Formula  Space group  Case  Theory  Result  lab value
tetragonal magnesium selenide  P4_2/mnm, tetragonal  -  optB88-vdW  cell volume per atom 27.6 Å^3/atom  -
infinite-layer SrCuO2  -  biaxially strained by +1.6% in the (001) plane  LDA (VWN)  calculated energy band gap 0.00 eV  unstrained SrCuO2 (phase not stated): optical gap 1.8 eV
cubic Ta3Mo  Fm-3m, cubic  -  LAK  cell volume per atom 18.2 Å^3/atom  -
trigonal bismuth oxysulfide  P-3m1, trigonal  biaxially strained by -1% in the (0001) plane  SOGGA11  softest optical mode frequency at q = 0 (negative if unstable) 72.46 cm^-1  -
alpha-NiS  P63/mmc  -  BLYP  average DOS within approximately ±0.2 eV of the Fermi level 0.697 states/eV per atom  -
tetragonal CaZn4  I4/mmm, tetragonal  -  PBEsol  E_f -0.21 eV/atom  -
hexagonal BaPtSb  P-6m2, hexagonal  -  HSEsol+SOC  calculated energy band gap 0.00 eV  band gap 0 eV (a metal, no gap)
B4P2NSb  P-4m2  -  r2SCAN  cell volume per atom 11.6 Å^3/atom  -